Simulation summary

HSE06@PBE run on monoclinic InGa4P3As2 (010) [Cm], film 4.0 angstroms in thickness finished: E_vac − E_CBM = 3.39 eV
DFT-LDA run on MgPb2 [P-6m2], Sb substituting for Pb (next to 6 Mg and 6 Pb), 1 in 16 (remark: doubtful) finished: mean density of states in a window of roughly ±0.4 eV centred on EF = 0.416 states/eV per atom
GGA-PBE run on tetragonal ordered Sc0.6In0.4N [I4/mmm] (remark: doubtful: it includes the strain energy of another functional's geometry) finished: formation enthalpy = -1.03 eV/atom
GGA-PBE run on tetragonal ordered Fe2As0.5P0.5 [P4mm] (remark: not the ground state) finished: formation enthalpy = -0.22 eV/atom
HSE06@PBE run on trigonal In5GaP6 (10-10) [P31m], film 12.5 angstroms in thickness finished: VBM depth below vacuum = 5.60 eV
MACE-MPA-0 (machine-learned potential) run on trigonal Sr3Ti2RuO9 [P-3m1] finished: V/N = 12.4 Å^3/atom
PW91 run on Al2PAs [R3m], (11-20) surface, 9.9 Å film (remark: doubtful: it includes the strain energy of another functional's geometry) finished: surface energy σ = 0.80 J m-2
GGA-PBEsol run on ZnSiO3 [C2/m] finished: softest optical mode frequency at q = 0 (negative if unstable) = 108.0 cm⁻¹
r²SCAN run on NbO, slab cut parallel to the (110) plane, t ≈ 8 Å, outermost Nb atoms replaced with Sb finished: workfunction = 3.37 eV
PET-OMat-S+D3(BJ) (machine-learned potential) run on trigonal Mo4S4SeTe3 [P3m1] finished: formation enthalpy = -0.64 eV/atom
GGA-PBEsol run on rhombohedral MgGeN2 [R3m], neutral N self-interstitial (N_{i}), 28-atom supercell finished: maximum change in position of a host atom = 0.548 angstrom
GGA-PBE run on fluorite-type BaF2, La substituting for Ba (La_{Ba}), 1/8 substitution (remark: doubtful) finished: net μ_spin per cell = 0.111 Bohr magnetons, maximum local spin moment = 0.003 Bohr magnetons
HSE run on ZrTiO4 [Pnc2] finished: calculated widest gap in the density of states around EF = 4.712 eV, calculated gap between the highest occupied and lowest unoccupied levels = 4.712 eV; vs measured: ZrTiO4 (alloy, Pbcn): band gap 3.65 eV (diffuse reflectance at room temperature)
r²SCAN run on tetragonal rutile VO2 (100), film 11.5 angstroms in thickness finished: workfunction = 6.05 eV; vs measured: VO2 (P21/c): work function 4.81 eV
GGA-PBE run on tetragonal ordered Al0.5Ga0.5As (110) [P4/mmm], film 8.0 angstroms in thickness finished: ⟨dNN⟩ = 2.625 angstrom, film thickness t from the outermost nuclear positions = 5.711 angstrom, separation of the closest pair of atoms = 2.531 angstrom
GGA-PBE run on zinc-blende GaP [F-43m], Te substituting for P, 1 in 16 (remark: doubtful: it includes the strain energy of another functional's geometry) finished: substitutional energy = 1.54 eV
r²SCAN run on hexagonal CsRbNi2Cl6 [P-6m2], neutral Cl vacancy (V_{Cl}) (site 1 of 2), 30-atom supercell finished: mean outward relaxation of the nearest neighbours around the defect = 0.070 angstrom, maximum change in position of a host atom = 0.155 angstrom
GGA-PBEsol run on monoclinic CoCrSi2 (001) [P2_1], film 4.5 angstroms in thickness finished: surface energy σ = 2.50 J m-2
PET-OMAD-S (machine-learned potential) run on trigonal ordered Mg0.5Zn0.5Te [P3m1], neutral antisite Te on the Zn sublattice (Te_{Zn}), supercell size: 36 atoms, reference: pure elements finished: formation energy = 2.38 eV
GGA-PBEsol run on Th2Al [I4/mcm], (101) surface, 4.5 Å film finished: mean density of states in a window of roughly ±0.2 eV centred on EF = 1.657 states/eV per atom
DFT-LDA run on monoclinic InS [C2/m], 2D sheet, 3 layers thick finished: VBM depth below vacuum = 5.92 eV
HSE run on CdV2O6 [C2/m], (010) surface, 3.6 Å film finished: calculated direct gap Eg,dir = 4.142 eV
rev-vdW-DF2 run on Ta2O5 [Pmmn], (010) surface, 13.0 Å film finished: E_vac − E_CBM = 4.77 eV; vs measured: Ta2O5 (phase not stated): electron affinity 3.2 eV
HSE03 run on trigonal TiSnS3Se [P3m1], neutral Se vacancy (V_{Se}), 24-atom supercell finished: net μ_spin per cell = 2 Bohr magnetons, maximum local spin moment = 0.629 Bohr magnetons
optB88-vdW run on hexagonal V6As5P [P-62m] finished: mean density of states in a window of roughly ±0.4 eV centred on EF = 0.867 states/eV per atom, ΔH_mix relative to VP (P63/mmc) and VAs (P63/mmc) = 2.951 meV/atom
DFT-LDA run on orthorhombic TiVSi4 [Amm2] finished: calculated energy gap = 0.00 eV
r²SCAN run on trigonal TiNbC [P3m1], neutral N interstitial defect (N_{i}), supercell size: 27 atoms, reference: pure elements finished: formation energy = -3.79 eV
PBE+D3(BJ) run on monoclinic NiPS3 [C2/m], 2D sheet, layer count 1 (remark: not the ground state; doubtful) finished: mean density of states in a window of roughly ±0.2 eV centred on EF = 0.224 states/eV per atom, spin polarization around the Fermi energy = -9.35 %
GGA-PBEsol run on hexagonal TaW2C3 [P-6m2], neutral W vacancy (V_{W}), 24-atom supercell finished: mean density of states in a window of roughly ±0.4 eV centred on EF = 0.390 states/eV per atom
PET-OMat-S (machine-learned potential) run on rhombohedral CdGeP2 (11-20) [R3m], film 8.0 angstroms in thickness finished: surface energy σ = 0.34 J m-2
DFT-LDA run on monoclinic ReGe2 (100) [C2/m], film 16.0 angstroms in thickness finished: workfunction = 4.91 eV
GGA-PBE run on trigonal Al4PAs2Sb [P3m1], neutral Al vacancy (V_{Al}) (next to 4 As), supercell size: 32 atoms, reference: pure elements (remark: doubtful) finished: formation energy = 3.17 eV